Computed values

With DFT-PBEsol, we obtain for Ge5Si3 (P-4m2) a lowest optical phonon at the zone centre (negative if imaginary) of 68.53 cm⁻¹, a mean lattice thermal conductivity at 300 K of 33.05 W/(m K), a lattice thermal conductivity across the c axis at 300 K of 36.37 W/(m K), a lattice thermal conductivity along the c axis at 300 K of 26.39 W/(m K) and a mean lattice thermal conductivity at 300 K with a single isotope of each element of 36.08 W/(m K).
Calculations on ZrSn3Se8 (P2/m, monoclinic) with DFT-HSE06 (remark: doubtful: it includes the strain energy of another functional's geometry) yield a formation energy of -0.59 eV per atom.
With DFT-PBEsol, we obtain for Zr6ZnSn (Pm-3, cubic) a bulk modulus of 108 GPa.
With PET-OMAD-S (machine-learned potential), we obtain for PbCd5Te2S4 (P1) a formation energy of -0.48 eV per atom.
Calculations on Ti2Ge (P4/nmm, tetragonal) with rev-vdW-DF2 yield a density of states within about 0.2 eV of the Fermi level of 0.905 states/eV per atom.
With DFT-HSE06, we obtain for Ca4N2ClI (P-6m2) (-2% uniaxial strain along [11-20]) (remark: without LO-TO splitting) a highest zone-center phonon frequency of 506 cm⁻¹.
With r2SCAN-L, we obtain for Sr2Pd (I4/mmm, tetragonal) a formation energy of -0.39 eV per atom.
Calculations on V2Fe (P-3m1, trigonal) (under 2.5 GPa pressure) with DFT-HSE06 (remark: without LO-TO splitting) yield a highest zone-center phonon frequency of 332 cm⁻¹.
Calculations on γ′-Ni4N (-1.2% biaxial strain parallel to (001)) with MS-B86bl yield a volume of 10.0 Å³ per atom.
With DFT (LDA), we obtain for SrPdH6 (R-3m, rhombohedral) (-2.25% axial strain in the [0001] direction) a mean electronic relative permittivity of 5.730, a long-wavelength refractive index (mean over directions) of 2.394 and a birefringence (extraordinary less ordinary index) of 0.106.
Calculations on SrLaPS (R3m, rhombohedral) with TM yield a formation energy of -1.88 eV per atom.
Calculations on InN (F-43m) (-0.8% biaxial strain in the (001) plane) with vdW-DF2 yield a volume of 17.0 Å³ per atom. Experimentally, unstrained InN (P63mc) has a volume of 15.39 Å³/atom (diffraction).
Calculations on Ba2YTaO6 (I4/m, tetragonal) with G0W0+BSE yield a binding energy of the lowest direct exciton of 0.627 eV and a refractive index at 589 nm with excitons of 2.134.
With DFT-PBEsol, we obtain for Zn3CdSSe2Te (Pm) a calculated band gap of 0.41 eV.
Calculations on Zn3SnTe4 (I-42m, tetragonal) with DFT-PBEsol yield a density of 5.422 g/cm³, a mean distance to the nearest neighbour of 2.691 Å, a lattice constant a of 6.348 Å, a lattice constant c of 12.54 Å and a mean distance from the Zn site to its 4 nearest neighbours of 2.653 Å.
Calculations on FrYS2 (P63/mmc, hexagonal) with PET-MAD-S 1.6+D3(BJ) (machine-learned potential) (remark: without LO-TO splitting) yield a highest zone-center phonon frequency of 279 cm⁻¹.
With DFT-HSE06, we obtain for In2Ga2BAs5 (I-4m2, tetragonal) (+3% axial strain in the [110] direction) a calculated smallest direct gap of 0.444 eV.
With DFT-HSE06, we obtain for Ta3Ir6CuAu2 (Immm, orthorhombic) a density of states within about 0.4 eV of the Fermi level of 0.356 states/eV per atom and an energy of mixing from TaIr2Cu and TaIr2Au in the I4/mmm structure of -0.361 meV/atom.
With DFT-HSE06, we obtain for Ba5RaAs3I3 (Cm, monoclinic) a formation energy of -1.69 eV per atom.
Calculations on BaLaAgS2Se (Cmcm, orthorhombic) with PET-MAD-S 1.6 (machine-learned potential) yield a volume of 27.8 Å³ per atom.
Calculations on CsIBr2 (P63/mmc) with DFT-PBEsol yield a hole mass (harmonic mean over directions) of 1.811 m_e, an elastic constant C11 of 8.38 GPa, an elastic constant C12 of 6.18 GPa, an elastic constant C13 of 5.75 GPa and an elastic constant C33 of 9.59 GPa.
With MS-PBEl, we obtain for Y3PdAl3Si2 (P-62m, hexagonal) a volume of 19.5 Å³ per atom.
Calculations on monoclinic WP2 with DFT-r2SCAN yield a density of states within about 0.2 eV of the Fermi level of 0.268 states/eV per atom, a shear modulus (Hill average) of 126.4 GPa, a Young's modulus (Hill average) of 313.2 GPa, a Poisson's ratio (Hill average) of 0.239, a longitudinal speed of sound in a polycrystal of 6.311 km/s and a transverse speed of sound in a polycrystal of 3.697 km/s.
With DFT-PBEsol, we obtain for CoGe2 (Cmce, orthorhombic) (-0.75% biaxial strain parallel to (001)) a density of states within about 0.4 eV of the Fermi level of 0.432 states/eV per atom, an energy relative to the unstrained cell of 1.425 meV/atom and a mean in-plane stress, positive in tension of -2.202 GPa.